First-principles data

Q: What does BLYP give for chalcopyrite CuGaTe2 in I-42d?
A: The orientation-averaged shear modulus G is 22.4 GPa, the orientation-averaged Young's modulus is 56.0 GPa, the orientation-averaged Poisson's ratio is 0.252, the stiffness matrix element C11 is 57.6 GPa, the stiffness matrix element C12 is 28.0 GPa and the stiffness matrix element C13 is 27.6 GPa.
In the lab, CuGaTe2 (I-42d) shows a Young's modulus of 60.4 GPa (chalcopyrite, ultrasound).

Task: estimate the HSEsol result for cubic SrCl₂.
Answer: atomic volume 28 Å^3/atom
In the lab, it shows a volume of 28.23 Å³/atom (diffraction).

Task: estimate the BLYP result for zinc blende ZnTe.
Answer: atomic volume 31 Å^3/atom
Experimentally, ZnTe (F-43m) has a volume of 28.08 Å³/atom (diffraction).

Task: estimate the r²SCAN+D4 result for Tl₄Nb₂S₁₁ in P1̄.
Answer: ΔH_f -0.7 eV per atom

Task: estimate the AM05 result for magnetite (Fe3O4) in Fd-3m.
Answer: calculated E_gap 0.0 eV

Task: estimate the revPBE+D3 result for Pb₅Ge₃O₁₁ in P3 (remark: D3 may have made this false).
Answer: atomic volume 18 Å^3/atom
In experiments on Pb5Ge3O11 (P3), the volume is 16.76 Å³/atom (diffraction).

Task: estimate the MS2 result for wolframite InTaO₄ in P2/c.
Answer: calculated E_gap 3.9 eV

Task: estimate the DFT (PBEsol) result for hexagonal YSi₂.
Answer: a 4.066 Å and c 3.894 Å
As measured, it has a = 3.83, c = 4.14 Å (diffraction).